DFT results

r2SCANh predicts that BaSr2MgGe2O8 (P-3m1) has a theoretical largest eigenvalue gap in the neighborhood of the Fermi level of 5.321 eV and a theoretical energy gap between occupied and unoccupied states of 5.321 eV.

PBEsol0 gives Cd6ZnS7 (R3) a theoretical largest eigenvalue gap in the neighborhood of the Fermi level of 3.035 eV and a theoretical energy gap between occupied and unoccupied states of 3.035 eV.

DFT-HSE06 gives Se(Cl) (site 2 of 3) in Cs6Cl5Br (Cmmm) (10% Se doping) a theoretical largest eigenvalue gap in the neighborhood of the Fermi level of 3.474 eV, a theoretical energy gap between occupied and unoccupied states of 1.525 eV, a total magnetic moment per cell of 1 μB and a largest single-site spin moment (m_max) of 0.515 μB.

r2SCAN+rVV10 predicts that W3MoS8 (Imm2) has a theoretical largest eigenvalue gap in the neighborhood of the Fermi level of 0.928 eV and a theoretical energy gap between occupied and unoccupied states of 0.928 eV. Measurements on Mo0.25W0.75S2 (alloy, P63/mmc) find a band gap of 2.27 eV (1 layer, 300 K, scanning tunnelling spectroscopy).

r2SCAN+rVV10 predicts that neutral Va(Hf) in HfZrO4 (hafnium zirconate) (P2_1/m) (supercell of 24 atoms) has a theoretical largest eigenvalue gap in the neighborhood of the Fermi level of 3.022 eV and a theoretical energy gap between occupied and unoccupied states of 0.771 eV.

TPSS gives Br(Se) in Sn2S3Se (Imm2) (1/4 substitution) a theoretical largest eigenvalue gap in the neighborhood of the Fermi level of 0.694 eV and a theoretical energy gap between occupied and unoccupied states of 0.000 eV.

HSE06@PBE predicts that neutral Va(Zn) (site 1 of 2) in BeZn3O4 (I-42m) (supercell of 32 atoms) (remark: doubtful) has a theoretical largest eigenvalue gap in the neighborhood of the Fermi level of 1.607 eV.

DFT-HSE06 gives a 2D form of CrSiTe3 (chromium silicon tritelluride) (remark: doubtful: the step to a band edge, which was taken from another method's bands, may not hold here) a theoretical largest eigenvalue gap in the neighborhood of the Fermi level of 1.145 eV and a theoretical energy gap between occupied and unoccupied states of 1.145 eV.

DFT-HSE06 gives neutral Va(O) in Cu2O (dicopper oxide) (R-3m) (supercell of 24 atoms) a theoretical largest eigenvalue gap in the neighborhood of the Fermi level of 2.700 eV and a theoretical energy gap between occupied and unoccupied states of 2.700 eV. In experiments on undoped Cu2O (Pn-3m), the band gap is 2.1 eV (direct).

DFT-r2SCAN gives Tl(Hg) (4-fold site) in PbHg2Zn3Se6 (Cm) (1/6 substitution) a theoretical largest eigenvalue gap in the neighborhood of the Fermi level of 0.653 eV and a theoretical energy gap between occupied and unoccupied states of 0.000 eV.

B3LYP predicts that Sn(Si) in zincblende SiGe (1/16 substitution) has a theoretical largest eigenvalue gap in the neighborhood of the Fermi level of 1.732 eV and a theoretical energy gap between occupied and unoccupied states of 1.732 eV. When Si0.5Ge0.5 (alloy, amorphous) is measured, the optical gap is 1.45 eV (film, hydrogenated a-Si,Ge:H, about 50 at.% Ge, glow discharge, Tauc plot).

DFT-PBE gives I(Se) (next to 4 Zn) in CdZn3Se4 (Pmm2) (+1.2% (100) biaxial strain ({110} of the parent cubic lattice), 1 out of 16 replaced) a theoretical largest eigenvalue gap in the neighborhood of the Fermi level of 0.808 eV and a theoretical energy gap between occupied and unoccupied states of 0.000 eV. As measured, CdZn3Se4 (alloy, F-43m) has a band gap of 2.46 eV (film, 15 K, photoluminescence).